Computed values

## LiSc$_{2}$RuO$_{6}$ [C2/m, no. 12]
DFT-PBEsol results
E$_{f}$: -2.40 eV atom⁻¹

## LiCrSe2 [R-3m]
MS2 results
net magnetic moment μ: 0.75 μ_B/atom

## Y$_{2}$Pt$_{10}$Cd$_{3}$Ga [Amm2, no. 38]
PET-OMat-S (machine-learned potential) results
volume per atom: 17.3 A^3/atom

## TiMoSe$_{4}$ [P2/m, no. 10]
rev-vdW-DF2 results
volume per atom: 20.7 A^3/atom

## Ca3NiMnO6 [R-3c], -1.2% biaxial strain in the (11-20) plane
DFT-r2SCAN results
remark: not the ground state
max. atomic spin moment m$_{s}$: 2.743 Bohr magnetons
median photon energy of the optical transitions: 6.989 eV
strain energy: 3.278 meV atom⁻¹
average of the two in-plane principal stresses (tension taken as positive): -3.617 GPa
experimental value: unstrained Ca3NiMnO6 (R-3c): ordered moment 2.2 μB (for Mn, neutron powder diffraction)

## Y$_{2}$RuNiGe$_{4}$ [Amm2, no. 38]
DFT-PBEsol results
electronic density of states near the Fermi level (within about 0.2 eV): 0.522 states/eV per atom
G$_{VRH}$: 30.48 GPa
Hill Young's modulus E$_{H}$: 83.85 GPa
Poisson's ratio (Voigt–Reuss–Hill average): 0.376
polycrystalline longitudinal sound velocity: 4.604 km/s
polycrystalline shear wave velocity: 2.055 km/s

## Y₂SiCrO₈ [I4̄], at 4 GPa
DFT-HSE06 results
calculated electronic band gap: 2.02 eV

## Lu$_{3}$FeO$_{6}$ [Cmc2$_{1}$, no. 36], lattice fixed to that of La$_{3}$FeO$_{6}$
LAK results
max. atomic spin moment m$_{s}$: 4.012 Bohr magnetons

## SnS$_{2}$ [R$\bar{3}$m, no. 166], biaxially strained by +0.5% in the (10$\bar{1}$0) plane
HSE06+D3(BJ) results
calculated E$_{g}$ (direct): 2.529 eV
experimental value: unstrained SnS2 (CdI2 type (C6), P-3m1): smallest direct gap 2.88 eV (direct transition, optical absorption)

## Rb$_{2}$LiScH$_{6}$ [Fm$\bar{3}$m, no. 225]
DFT-PBEsol results
lowest ω$_{opt}$(Γ) (< 0 if imaginary): 93.10 1/cm

## beta-GaS [P63/mmc]
MS1 results
electron effective mass: 0.49 m_0

## CuNbMo$_{14}$ [Cmmm, no. 65]
HLE17 results
calculated electronic band gap: 0.00 eV

## Ta3Ni4 [I4/mmm], +0.8% biaxial strain in the (110) plane
DFT-r2SCAN results
strain along the (110) plane normal: -0.601 %

## Zr$_{2}$CoNi$_{3}$Ge$_{3}$ [Amm2, no. 38], biaxially strained by -1% in the (001) plane
DFT-r2SCAN results
electronic density of states near the Fermi level (within about 0.2 eV): 0.595 states/eV per atom
strain energy: 3.092 meV atom⁻¹
average of the two in-plane principal stresses (tension taken as positive): -3.619 GPa

## MgCd$_{3}$S$_{3}$Se [Pmmm, no. 47], biaxially strained by -0.75% in the (100) plane
DFT-PBEsol results
volume per atom: 19.7 A^3/atom

## InGa$_{3}$P$_{2}$Sb$_{2}$ [Cmm2, no. 35], +3% [100] uniaxial strain, lateral dimensions fixed
DFT-PBEsol results
strain energy: 6.864 meV atom⁻¹
σ (uniaxial, tension positive): 2.783 GPa